Calculated properties

compound	space group	system	method	remark	result	experimental value
Ga5PBi3Sb	R3m	-	PET-OMAD-S (machine-learned potential)	-	incompressibility 46 GPa	-
CuGeF$_6$	P$\bar{1}$	biaxially strained by -1.5% in the (001) plane, cell otherwise fixed	PBEsol+DMFT	-	calculated energy gap 6.31 eV	-
Au$_5$Sn	P$\bar{1}$	-	HSE12	-	atomic volume 18.4 Å³ per atom	Au5Sn (R32): volume 17.88 Å³/atom (diffraction)
ZrSi (zirconium monosilicide)	F$\bar{4}$3m	-	HSE06	doubtful: it includes the strain energy of another functional's geometry	enthalpy of formation 0.40 eV per atom	ZrSi (FeB type, Pnma): formation enthalpy -37 kcal/mol (298 K)
FeBe$_3$	P4/mmm	-	HSE06	not the ground state; doubtful: it relaxed to a cell whose proportions differ from the given one's by over 8%	magnetic moment per atom 0.00 μ_B/atom	-
TaNb$_2$WO$_6$	R3	-	PBEsol	doubtful: the cell and its end members may not have kept one structure	mixing energy relative to Nb$_3$WO$_6$ and Ta$_3$WO$_6$ in the R3 structure -1.246 meV/atom	-
ZrMoZn4	F-43m	-0.5% biaxial strain in the (111) plane	r2SCAN	-	lattice constant a 7.088 Å; D$_{calc}$ 8.371 g/cm^3; average nearest-neighbor distance ⟨d$_{NN}$⟩ 2.635 Å; minimum first-shell coordination distance d$_{min}$ of Zn 2.485 Å; first-shell Zn bond distance (max.) 2.529 Å; ε$_{zz}$ (z normal to the (111) plane) 0.333 %	-
Nb2WMo	F-43m	-	MS-PBEl	-	atomic volume 16.6 Å³ per atom	-
K3InI4	I4/mmm	+3% uniaxial strain along [100]	SevenNet-0 (machine-learned potential)	-	strain energy 2.799 meV/atom; longitudinal stress in uniaxial tension (+) or compression (−) 0.610 GPa	-
Pb$_3$SnTe$_4$	R$\bar{3}$m	-	LDA	doubtful	electron effective mass 0.12 mₑ	-
NbRhGe	F$\bar{4}$3m	+1.5% uniaxial strain parallel to [110]	MACE-MPA-0 (machine-learned potential)	-	atomic volume 18.2 Å³ per atom	-
MgZn$_3$Zr$_4$Rh$_4$	I4mm	-0.8% uniaxial strain parallel to [001]	HSE12s	-	atomic volume 16.6 Å³ per atom	-